With MACE-MPA-0 (machine-learned potential), we obtain for Zr2Ti2Ru (space group R-3m, #166) an elastic stiffness constant C44 of 47.60 GPa, a Voigt-Reuss-Hill Poisson ratio ν_VRH of 0.362, a polycrystalline longitudinal elastic wave velocity v_l of 5.151 km/s, a polycrystalline transverse sound velocity of 2.398 km/s and a Debye temperature from elastic constants of 304.9 K. With DFT (r2SCAN), we obtain for Ba2GeTe4 (space group P21/m) an average volume per atom of 38.9 Å3/atom. With DFT (r2SCAN), we obtain for RbTl2InBr4 (space group P2/m, #10) an average volume per atom of 38.1 Å3/atom. Calculations on LaHfBiO6 (space group P312) with DD-r2SCANH+SOC yield a computed bandgap energy of 4.54 eV. Calculations on CaMo2O5 (space group Pmmn, #59) (at the lattice parameters of CaV2O5) with DFT (r2SCAN) yield a lowest optical phonon frequency at Γ (imaginary shown as negative) of -132.5 cm-1. Calculations on Co3Ga2Ge (space group Cmmm, #65) with hybrid DFT (HSE06) yield an enthalpy of formation of -0.11 eV per atom. With WC, we obtain for NaBC (space group P63/mmc) an enthalpy of formation of -0.04 eV per atom. Calculations on Mg2Cu3Bi (space group R-3m) with r2SCAN-L yield an electronic DOS in a window of about ±0.2 eV centered on the Fermi energy of 0.388 states/eV per atom. Calculations on ZnCd3STe3 (space group Cm, #8) with Stillinger-Weber (force field) yield an average volume per atom of 30.0 Å3/atom. With DFT (PBEsol), we obtain for Si (space group C2/m, #12) (remark: without LO-TO splitting) a top zone-centre optical mode of 532 cm-1. In experiments on Si (diamond cubic, Fd-3m), the highest zone-centre phonon is 520 cm⁻¹ (single crystal, micro-Raman). With PBEsol+DMFT, we obtain for Mg2Sc2Co (space group I4/mmm, #139) a max. long-lived d moment (PM state) of 0.495 μ_B, a highest instantaneous on-site magnetic moment of the d electrons of 1.479 μ_B and a mass enhancement m*/m of 1.469. With PET-MAD-S 1.6 (machine-learned potential), we obtain for AlInTeS5 (space group P1, #1) an enthalpy of formation of -0.59 eV per atom. Calculations on PtAg3 (space group Pm-3m) (+3% uniaxial strain along [111]) with r2SCAN+SOC yield an electronic DOS in a window of about ±0.2 eV centered on the Fermi energy of 0.291 states/eV per atom, a strain energy E_s of 6.688 meV per atom and a uniaxial stress (tension positive) of 4.292 GPa. Calculations on Mg3TiRh4 (space group R-3m, #166) with DFT (r2SCAN) yield an average volume per atom of 14.6 Å3/atom. Calculations on TaPd2Al (space group P4/mmm, #123) with MS0 yield an enthalpy of formation of -0.69 eV per atom. With hybrid DFT (HSE06), we obtain for SrB2SiS6 (space group P1, #1) (remark: doubtful: it includes the strain energy of another functional's geometry) an enthalpy of formation of -0.94 eV per atom. With GLLB-SC, we obtain for MgCd3SeTe3 (space group Amm2) a computed bandgap energy of 1.48 eV. Calculations on hcp Mn (space group P6_3/mmc, #194) with DFT (PBEsol) yield an average volume per atom of 10.3 Å3/atom. In experiments on Mn (I-43m), the volume is 12.20 Å³/atom (diffraction). With SCAN+rVV10, we obtain for TiSi3O8 (space group P2/m, #10) a computed min. direct gap of 1.583 eV. Calculations on Y2IrNi3 (space group R-3m, #166) with SOGGA11 yield an enthalpy of formation of -0.58 eV per atom. Calculations on Lu2AsBi (space group R-3m, #166) with optB86b-vdW yield an average volume per atom of 25.8 Å3/atom. With DFT (r2SCAN), we obtain for TiCr5 (space group C2/m, #12) a length of lattice vector a of 8.681 angstrom, a unit cell dimension b of 4.064 angstrom, a lattice parameter c of 4.985 angstrom, a mass density of 7.093 g/cm³, a mean nearest-neighbour distance of 2.465 angstrom and a lattice parameter β (conventional cell) of 125.0 degrees. With BEEF-vdW, we obtain for Sr4Cl3FAt4 (space group I-42m) (remark: doubtful) a harmonic average of the effective mass of holes over crystal directions of 0.956 m_e. Calculations on Co2PtNiSi2 (space group P-4m2, #115) with PBEsol+SOC yield an electronic DOS in a window of about ±0.4 eV centered on the Fermi energy of 0.668 states/eV per atom. Calculations on Sc4NiPt3Sb4 (space group P-43m, #215) with DFT (LDA) yield an enthalpy of formation of -1.15 eV per atom. With PBEsol+U, we obtain for BaCdOS (space group P6_3mc, #186) an elastic stiffness constant C33 of 64.47 GPa, an elastic stiffness constant C44 of 24.42 GPa, a Voigt-Reuss-Hill Poisson ratio ν_VRH of 0.328, a polycrystalline longitudinal elastic wave velocity v_l of 4.009 km/s, a polycrystalline transverse sound velocity of 2.029 km/s and a Debye temperature from elastic constants of 237.8 K. With hybrid DFT (HSE06), we obtain for La2Co3Ge (space group R-3m) (on the lattice of La2Rh3Ge) an electronic DOS in a window of about ±0.2 eV centered on the Fermi energy of 0.584 states/eV per atom. With r2SCAN+D3(BJ), we obtain for PtN2O2 (space group R-3m, #166) ((0001) in-plane biaxial strain of +1.5%) an average volume per atom of 13.7 Å3/atom. Calculations on MgZn4Se2Te3 (space group R3m, #160) (at the lattice parameters of MgCd4Se2Te3) with HISS yield a computed bandgap energy of 1.34 eV. With DFT (PBEsol), we obtain for KNa2ZnH5 (space group Immm, #71) ((001) in-plane biaxial strain of -0.5%) (remark: without LO-TO splitting) a top zone-centre optical mode of 1299 cm-1. Calculations on MgSc2Cd (space group P4/mmm) (on the lattice of MgSc2In) with DFT (r2SCAN) (remark: without LO-TO splitting) yield a top zone-centre optical mode of 276 cm-1. With rSCAN, we obtain for Hf2TiSi6 (space group C222) a computed bandgap energy of 0.00 eV.